1T-VSe₂, -2% [0001] uniaxial strain by r2SCAN+D3(BJ) (remark: without LO-TO splitting) -> top zone-centre optical mode 314 1/cm
Cd7Se5Te2 (R3m) by Stillinger-Weber (force field) (remark: without LO-TO splitting) -> top zone-centre optical mode 251 1/cm
HfS (I4₁md, no. 109) by DFT-r2SCAN (remark: without LO-TO splitting) -> top zone-centre optical mode 361 1/cm
Sc₃Zn₂Al (P3̄m1, no. 164) by DFT-HSE06 (remark: without LO-TO splitting) -> top zone-centre optical mode 317 1/cm
Zr2N2Se (P63/mmc), +1% biaxial strain in the (0001) plane, other dimensions held by DFT-r2SCAN (remark: without LO-TO splitting) -> top zone-centre optical mode 649 1/cm
CsZnI₃ (Cmc2₁, no. 36) by DFT-r2SCAN (remark: without LO-TO splitting) -> top zone-centre optical mode 195 1/cm
In3Al2N2P3 (R3m), +2.4% uniaxial strain along [1-100], other dimensions held by DFT-r2SCAN (remark: without LO-TO splitting) -> top zone-centre optical mode 697 1/cm
Sr₂CdO₃ (Imm2, no. 44) by DFT-r2SCAN (remark: without LO-TO splitting) -> top zone-centre optical mode 486 1/cm
CdHgZn₂S₄ (Cm, no. 8) by DFT-r2SCAN (remark: without LO-TO splitting) -> top zone-centre optical mode 317 1/cm
WNi₂ (Immm, no. 71), +2% biaxial strain parallel to (001) by DFT-r2SCAN (remark: without LO-TO splitting) -> top zone-centre optical mode 272 1/cm
Ba2CdTe2F2 (P-4m2) by DFT-PBEsol (remark: without LO-TO splitting) -> top zone-centre optical mode 250 1/cm
Heusler-type Mn₃Si by MACE-MPA-0 (machine-learned potential) (remark: without LO-TO splitting) -> top zone-centre optical mode 281 1/cm
Ba₄Y₃LuO₁₀ (Cm, no. 8), -1% biaxial strain parallel to (010) by DFT-PBEsol (remark: without LO-TO splitting) -> top zone-centre optical mode 666 1/cm
ordered Zn₀.₅Hg₀.₅O (C2/c, no. 15), -3% biaxial strain parallel to (001) by DFT-r2SCAN (remark: without LO-TO splitting) -> top zone-centre optical mode 627 1/cm
In₄GaAsSb₄ (R3m, no. 160) by PET-OMat-S (machine-learned potential) (remark: without LO-TO splitting) -> top zone-centre optical mode 195 1/cm
In₃AlSbAs₃ (R3m, no. 160) by PET-OMat-S (machine-learned potential) (remark: without LO-TO splitting) -> top zone-centre optical mode 341 1/cm
ZrTiV₂Si₂ (P4mm, no. 99) by DFT-r2SCAN (remark: without LO-TO splitting) -> top zone-centre optical mode 406 1/cm
CaF₂ (Pnma, no. 62) by DFT-PBEsol (remark: without LO-TO splitting) -> top zone-centre optical mode 418 1/cm; vs measured: CaF2 (fluorite, Fm-3m): highest zone-centre phonon 320 cm⁻¹ (Raman spectroscopy)
LuSb₂O₄Cl (P4/mmm, no. 123) by DFT-r2SCAN (remark: without LO-TO splitting) -> top zone-centre optical mode 574 1/cm
RbIF₂ (P6₃/mmc, no. 194) by PET-MAD-S 1.6 (machine-learned potential) (remark: without LO-TO splitting) -> top zone-centre optical mode 482 1/cm
MgPtPd₂ (P4/mmm, no. 123) by DFT-PBEsol (remark: without LO-TO splitting) -> top zone-centre optical mode 273 1/cm
CuAg (Pmmn) by EAM (force field) (remark: without LO-TO splitting) -> top zone-centre optical mode 202 1/cm
Hf₃Sb (Pm3̄n, no. 223), with the lattice vectors of Ti₃Sb by PET-MAD-S 1.6 (machine-learned potential) (remark: without LO-TO splitting) -> top zone-centre optical mode 231 1/cm
hcp Ag, shear strain of +1.5% between the [112̄0] and [0001] directions by DFT-HSE06 (remark: without LO-TO splitting) -> top zone-centre optical mode 162 1/cm
ordered Sn₀.₂Si₀.₃Ge₀.₅ (R3m, no. 160) by GFN1-xTB (tight binding) (remark: without LO-TO splitting) -> top zone-centre optical mode 348 1/cm
RbSc₂Cl₇ (Cmmm, no. 65), -1.5% biaxial strain parallel to (001) by r2SCAN+D3(BJ) (remark: without LO-TO splitting) -> top zone-centre optical mode 330 1/cm
Ti7TaC4 (R3m) by DFT-HSE06 (remark: without LO-TO splitting) -> top zone-centre optical mode 761 1/cm
TaCr2Mn (F-43m), +1.2% biaxial strain in the (111) plane by DFT-r2SCAN (remark: without LO-TO splitting) -> top zone-centre optical mode 291 1/cm
NbNi₃ (Pm3̄m, no. 221) by DFT-PBEsol (remark: without LO-TO splitting) -> top zone-centre optical mode 246 1/cm
Zr₃TaC₂N₂ (R3̄m, no. 166), -3% biaxial strain parallel to (0001) by DFT-PBEsol (remark: without LO-TO splitting) -> top zone-centre optical mode 675 1/cm
Sc₂GaP (Cmcm, no. 63), +1% biaxial strain parallel to (001) by MACE-MPA-0 (machine-learned potential) (remark: without LO-TO splitting) -> top zone-centre optical mode 343 1/cm
K₂Li₄PSb (Pmm2, no. 25) by DFT-r2SCAN (remark: without LO-TO splitting) -> top zone-centre optical mode 455 1/cm